InMnGaCl6 [P312], spins alternating (10-11) planes by vdW-DF-C09 => calculated band gap 1.60 eV
CrHf<sub>2</sub>NbN<sub>4</sub> [C2/m, No. 12] by OFR2 => calculated band gap 0.00 eV
SnGe<sub>4</sub>Si<sub>7</sub> [Cm, No. 8] by GW (G₀W₀@PBE) (remark: doubtful) => calculated band gap 0.69 eV
Ba4PbO5 [I4], on the lattice of Sr4PbO5 by DFT-HSE06 => calculated band gap 2.77 eV
Ti<sub>3</sub>Au<sub>3</sub>Zn<sub>3</sub>Al<sub>2</sub>Ga [P-1, No. 2] by optB88-vdW => calculated band gap 0.00 eV
Pr<sub>2</sub>Zr<sub>2</sub>O<sub>5</sub>S<sub>2</sub> [I4/mmm, No. 139] by HSE12 => calculated band gap 3.36 eV
silver ferrite [P6<sub>3</sub>/mmc, No. 194], moments aligned ↑↑↓↓ by WC => calculated band gap 0.00 eV; vs experiment: AgFeO2 (3-layer polytype, R-3m): optical gap = 1.82 eV (powder, diffuse reflectance)
Pb<sub>4</sub>CdS<sub>3</sub>Se<sub>2</sub> [I4/mmm, No. 139] by GW (G₀W₀@r2SCAN) => calculated band gap 0.97 eV